Simulation summary

ordered In0.8Al0.2P (R3m) (biaxial ε_∥ = -1%, (0001) plane) was studied in PBE, where its lattice strain perpendicular to the (0001) planes equals 0.561 %.

MoW2Ta (P2/m) (+2% [010] uniaxial strain) was studied in r²SCAN, where its volume per atom equals 16 Å³ per atom.

Ni6Pt5Mn (P4/mmm) was studied in PBEsol, where its cell length a equals 2.677 Å, its lattice parameter c equals 21.15 Å, its volumetric mass density equals 15.14 g cm⁻³ and its average nearest-neighbor distance ⟨d_NN⟩ equals 2.573 Å.

Within EAM (force field), Al3Cu (C2/m) is found to have an arithmetic mean of the Voigt and Reuss shear moduli of 62.54 GPa, a Young's modulus E in the Hill approximation of 164.8 GPa, a ν_VRH of 0.318, a longitudinal sound speed in the polycrystalline material of 7.405 km/s, an isotropic aggregate V_S of 3.828 km/s and an elastic Debye temperature θ_D of 528.7 K.

TaW (Cmmm) (+2.4% biaxial strain in the (001) plane, other dimensions held) was studied in WC, where its density of electronic states g(E) within roughly 0.2 eV on either side of the Fermi level equals 0.752 states/eV per atom and its average v_F equals 6.344 10⁵ m/s.

ordered Cd0.5Zn0.5O (P3m1) (biaxial ε_∥ = -0.75%, (10-10) plane) was studied in PBEsol, where its volume per atom equals 14 Å³ per atom.

Cu2AgF3 (P-3m1) was studied in PBE+U (remark: doubtful), where its density of electronic states g(E) within roughly 0.2 eV on either side of the Fermi level equals 0.438 states/eV per atom and its spin polarization near E_F equals -81.94 %.

Within AM05, Re3B (Cmcm) (at a pressure of 9 GPa) is found to have a theoretical VBM–CBM gap of 0.0 eV. As measured, Re3B (Cmcm) at ambient pressure has a band gap of 0 eV (a metal, no gap).

Within PBE, NiCuAl (I4mm) (-1% biaxial strain in the (100) plane) is found to have a density of electronic states g(E) within roughly 0.2 eV on either side of the Fermi level of 0.471 states/eV per atom, an average v_F of 6.312 10⁵ m/s, an E_strain of -0.194 meV atom⁻¹ and a mean in-plane stress (negative in compression) of 0.043 GPa.

Within MACE-MPA-0 (machine-learned potential), SnTiBa2O6 (P4/mmm) is found to have a volume per atom of 14 Å³ per atom.

Ca2NiWO6 (Fm-3m) was studied in MACE-MPA-0 (machine-learned potential), where its volume per atom equals 12 Å³ per atom. Experiment gives Ca2NiWO6 (P21/c) a volume of 11.50 Å³/atom (diffraction).

BAs (F-43m) (with the lattice vectors of BP) was studied in LDA, where its electron band mass equals 0.29 m_e.

Within HSE06@PBE, TeF4 (P212121) (strained +4.5% in shear between [001] and [010]) is found to have a theoretical VBM–CBM gap of 5.2 eV.

Within LDA, h-BN (P63/mmc) (-2.25% biaxial strain in the (0001) plane) is found to have an E_strain of 33.57 meV atom⁻¹ and a mean in-plane stress (negative in compression) of -28.57 GPa.

Within LDA, rock-salt TiN (Fm-3m) is found to have a formation energy per atom of -2.2 eV per atom. In experiments on it, the formation enthalpy is -337.9 kJ/mol, or -1.751 eV/atom (fcc metal lattice, 298 K).

NbTiSn2O6 (P4/mmm) was studied in SevenNet-0 (machine-learned potential), where its volume per atom equals 13 Å³ per atom.